Calculations on CdZnSeTe (space group P4/nmm) with DFT-r2SCAN yield a calculated band gap of 0.00 eV.
With DFT-r2SCAN, we obtain for Y$_3$Li$_4$Ge$_4$ (space group Immm) a calculated band gap of 0.00 eV.
With DD-r2SCANH, we obtain for In$_3$Al$_3$P$_4$As$_2$ (space group P3m1) (+1% biaxial strain in the (0001) plane) a calculated band gap of 1.93 eV.
Calculations on Ni$_9$ZnSb$_2$ (space group I4/mmm) (I4/mmm order with 67% unlike pairs) with DFT-PBEsol yield a calculated band gap of 0.00 eV.
With DFT-HSE06, we obtain for a 2D slab of SnGeO$_4$ a calculated band gap of 4.64 eV.
In the lab, unstrained Ca3SiO (Imma) shows a band gap of 0.87 eV (powder, diffuse reflectance). Calculations on Ca$_3$SiO (space group Imma) (+2% uniaxial strain along [100]) with GW (G0W0 from r2SCAN) yield a calculated band gap of 0.89 eV.
Calculations on Mn$_3$GeSn$_2$ (space group P6/mmm) (no spin) with MGGAC yield a calculated band gap of 0.00 eV.
In the lab, unstrained HfS3 (ZrSe3 type, P21/m) shows an optical gap of 2.8 eV (optical absorption). With HSE06+D3, we obtain for HfS$_3$ (space group Cmcm) (+2% biaxial strain in the (010) plane) a calculated band gap of 1.90 eV.
In the lab, unstrained InF3 (R-3c) shows a band gap of 8.2 eV. With optB88-vdW, we obtain for InF$_3$ (space group R-3c) (+0.75% biaxial strain in the (0001) plane) a calculated band gap of 3.82 eV.
With DFT-r2SCAN, we obtain for Re3Ir (space group Pm-3m) (+2% biaxial strain in the (001) plane, other dimensions held) a calculated band gap of 0.00 eV.
Calculations on Bi$_2$SSe$_2$ (space group C2/m) (at 0.5 GPa) with CAM-B3LYP yield a calculated band gap of 3.96 eV.
With r2SCAN+rVV10, we obtain for P2Se (space group P-3m1) a calculated band gap of 0.00 eV.
Calculations on ZnPb$_4$S$_4$Se (space group P1) with DFT-HSE06 yield a calculated band gap of 1.55 eV.
Calculations on CsRb2TcO4 (space group I-4) with PBEsol+SOC yield a calculated band gap of 0.78 eV.
When Co3Si (phase not stated) is measured, the band gap is 0 eV (metallic, no gap). Calculations on Co$_3$Si (space group Pmmn) with DFT-r2SCAN yield a calculated band gap of 0.00 eV.
With revPBE0, we obtain for BeAs$_2$ (space group C2/c) (at 12 GPa) a calculated band gap of 1.65 eV.